Simulation summary

Within PET-OMat-S (machine-learned potential), RuAl12 [Im-3, #204] is found to have a bulk modulus of 90 GPa.
Within DFT (PBEsol), a neutral C-on-Si antisite defect (C_Si) (site 1 of 7) in Ge3Si7C2 [P3m1, #156] (48-atom cell, chemical potentials of the pure elements) is found to have a formation energy of 0.97 eV.
Within DFT (r2SCAN), a substitutional vanadium impurity at the Sn site in PdSnF6 [R-3, #148] (1 of 4 replaced) (remark: doubtful: the cells may be in different spin or electronic states, so their differences needn't come from the stated change) is found to have a net spin moment of the cell of 3 μB.
Within hybrid DFT (HSE06), Ga7Al3(100) [C2/m, #12] (thickness t = 7.4 Å) is found to have a density of states within about 0.2 eV of the Fermi level of 0.337 states/eV per atom.
Within rVV10, a substitutional Si impurity at the S site (Si_S) (site 3 of 3) in HfS3 [P21/m, #11] (1 of 24 replaced) is found to have a net spin moment of the cell of 2 μB and a largest spin moment on one atom of 0.583 μB.
Y2ScIn2(101) [P4/mbm, #127] (thickness t = 7.6 Å) was studied in hybrid DFT (HSE06), where its calculated band gap equals 0.00 eV.
Within HSE12s, Li3MnPt4Sn4 [P-43m, #215] (remark: not the ground state) is found to have a volume of 19.8 Å³/atom.
TaVCuPtPd12 [Immm, #71] was studied in PET-OMAD-S (machine-learned potential), where its bulk modulus equals 205 GPa.
The (101) surface of CsCuF3 [P4/mbm] (10.0 Å film) was studied in DFT (r2SCAN), where its largest spin moment on one atom equals 0.770 μB.
A sheet of MnS2O6F2 [P-3] (2 layers) was studied in r2SCAN+D3(BJ) (remark: doubtful), where its electron effective mass equals 7.98 m_e.
A substitutional Pb impurity at the Ag site (Pb_Ag) in Ag3VS3Se [R3m, #160] (1 of 12 replaced) was studied in r2SCAN+rVV10 (remark: doubtful: it includes the strain energy of another functional's geometry), where its substitution energy equals -0.16 eV.
Within DFT (LDA), Ti3O4 [I4/mmm] is found to have a density of states within about 0.4 eV of the Fermi level of 0.381 states/eV per atom.
Within r2SCAN+D3(BJ)-ATM, the (10-11) surface of Cu7In6 [R-3m] (8.9 Å film) is found to have a density of states within about 0.2 eV of the Fermi level of 0.287 states/eV per atom.
Within DFT (r2SCAN), the neutral Fe vacancy (V_Fe) in Fe3Ir [R-3m, #166] (32-atom supercell, Fe-rich conditions) is found to have a formation energy of 2.13 eV.
Within DFT (PBEsol), LaAuSn [P63mc] is found to have a lattice constant a of 4.752 Å, a lattice constant c of 7.746 Å, a density of 9.967 g/cm³, a mean distance to the nearest neighbour of 2.921 Å and a shortest distance between two atoms of 2.819 Å. Experimentally, it has a = 4.738, c = 7.863 Å (LiGaGe-type hexagonal, single crystal, 296 K, single-crystal XRD).
Within DFT (r2SCAN), Sr2Ag2Ga(100) [C2/c, #15] (thickness t = 20.0 Å) is found to have a calculated band gap of 0.00 eV.
Within PET-OMat-S (machine-learned potential), Ta3TiC3Si [Cm] (remark: without LO-TO splitting) is found to have a highest zone-center phonon of 713 cm-1.
Within BLYP, LaCoC(001) [P21/c, #14] (thickness t = 11.1 Å) is found to have a work function of 2.42 eV.
Within r2SCAN+D3(BJ), a 2D sheet of CdSbI [P21/m, #11] (thickness 1 layer) is found to have an electron affinity of 4.59 eV.
A substitutional Hg impurity at the Au site (Hg_Au) in KAuSe [Cmcm, #63] (1 of 8 replaced) was studied in evGW@r2SCAN, where its calculated gap between filled and empty levels equals 1.583 eV.
K2Cd2SSe2 [C2/m, #12] was studied in DFT (r2SCAN), where its density equals 3.919 g/cm³, its mean distance to the nearest neighbour equals 2.725 Å, its lattice constant a equals 14.44 Å, its lattice constant b equals 4.329 Å, its lattice constant c equals 7.959 Å and its β of the conventional cell equals 122.9 °.
Cd2HgS2Te(010) [Imm2, #44] (thickness t = 12.9 Å) was studied in TPSS, where its calculated band gap equals 0.74 eV.
A neutral Pd-on-W antisite in Mg2WPd9 [P4/mmm] (48-atom cell) was studied in hybrid DFT (HSE06), where its density of states within about 0.4 eV of the Fermi level equals 0.527 states/eV per atom.
A 2D sheet of YBr3 [R-3, #148] (thickness 1 layer) was studied in HSE06+D3(BJ), where its ionization potential equals 8.38 eV.